Task: estimate the r²SCAN result for cubic FeIr3 [Pm-3m].
Answer: computed band gap 0.0 eV

Q: What does HSE give for tetragonal Gd4Te7 [P-4m2]?
A: The computed band gap is 0.0 eV.

When Zn3V2O8 (Cmce) is measured, the band gap is 2.96 eV (powder, UV-vis absorption edge with integrating sphere).
Task: estimate the r²SCAN result for Zn3V2O8 [Cmce].
Answer: computed band gap 3.1 eV

Q: What does GGA-PBEsol give for Ti4GeN2 [Cmcm]?
A: The computed band gap is 0.0 eV.

Q: What does HSE give for monoclinic BaErAgS3 [C2/m] (remark: 4f levels left out)?
A: The computed band gap is 1.9 eV.

Task: estimate the vdW-DF3-opt2 result for MgSb2Te4 [R-3m].
Answer: computed band gap 0.2 eV

Q: What does HSE give for monoclinic Mg6Se5S [C2/m]?
A: The computed band gap is 2.8 eV.

Task: estimate the DD-r2SCANH with spin-orbit coupling result for MgZnS2 [P-4m2].
Answer: computed band gap 4.6 eV

Q: What does HSE give for orthorhombic Mg2Al4Si5O18 [Cccm]?
A: The computed band gap is 6.7 eV.

Q: What does r2SCAN+U give for FeVSbO6 [P42nm]?
A: The computed band gap is 1.7 eV.

In the lab, CaMoO4 (I41/a) shows a band gap of 3.87 eV (powder, optical band gap).
Q: What does DD-RSH-CAM with spin-orbit coupling give for scheelite-type CaMoO4 [I41/a]?
A: The computed band gap is 6.4 eV.

Q: What does HSE give for orthorhombic Ba2CdS3 [Pnma]?
A: The computed band gap is 3.2 eV.

Q: What does HSE give for orthorhombic CaGe2O5 [Cmce]?
A: The computed band gap is 4.3 eV.

Q: What does an optimally tuned hybrid with spin-orbit coupling give for orthorhombic ZrSnSe4 [Imm2]?
A: The computed band gap is 1.2 eV.

Task: estimate the HSE result for monoclinic BaP3 [C2/m].
Answer: computed band gap 1.2 eV

Task: estimate the HSE result for ν-DyBO3 [P-1] (remark: 4f levels left out).
Answer: computed band gap 7.3 eV

Q: What does DD-r2SCANH give for pseudobrookite Sc2TiO5?
A: The computed band gap is 5.8 eV.

Task: estimate the HSE result for monoclinic Ag2CdGeTe3Se [Cm].
Answer: computed band gap 0.6 eV

Task: estimate the r²SCAN result for Ho3Ni2Sn3 [Cmcm] (remark: 4f levels left out).
Answer: computed band gap 0.0 eV

Measurements on K2Ti6O13 (C2/m) find a band gap of 3.5 eV (powder).
Q: What does DD-r2SCANH give for jeppeite (K2Ti6O13)?
A: The computed band gap is 5.2 eV.

Task: estimate the r²SCAN result for orthorhombic SmCrB4 [Pbam] (remark: 4f levels left out).
Answer: computed band gap 0.0 eV

Q: What does r²SCAN give for rutile PdO2?
A: The computed band gap is 0.0 eV.

Q: What does r2SCAN+U give for elpasolite Rb2NaCuF6?
A: The computed band gap is 2.5 eV.

Task: estimate the r²SCAN result for trigonal ZrTi3As4 [P3m1].
Answer: computed band gap 0.0 eV

Q: What does rev-vdW-DF2 give for rhombohedral Th2GeBr2 [R-3m]?
A: The computed band gap is 0.0 eV.

Task: estimate the HSE result for cubic InGa7As8 [F-43m].
Answer: computed band gap 1.1 eV

Q: What does HSE give for tetragonal AlMo2O6 [P42/mnm]?
A: The computed band gap is 0.9 eV.

Q: What does optB86b-vdW give for monoclinic La5Se7 [C2/m]?
A: The computed band gap is 0.0 eV.

Task: estimate the r2SCAN+U result for Mg30ZnMnO32 [P4/mmm].
Answer: computed band gap 3.5 eV

Q: What does r²SCAN give for hexagonal NaLi3Sr2Cd12 [P-6m2]?
A: The computed band gap is 0.0 eV.

Q: What does TASK give for tetragonal CsSrP [P4/nmm]?
A: The computed band gap is 3.0 eV.

Task: estimate the DD-r2SCANH with spin-orbit coupling result for cubic NaSrZrSbO6 [F-43m].
Answer: computed band gap 6.9 eV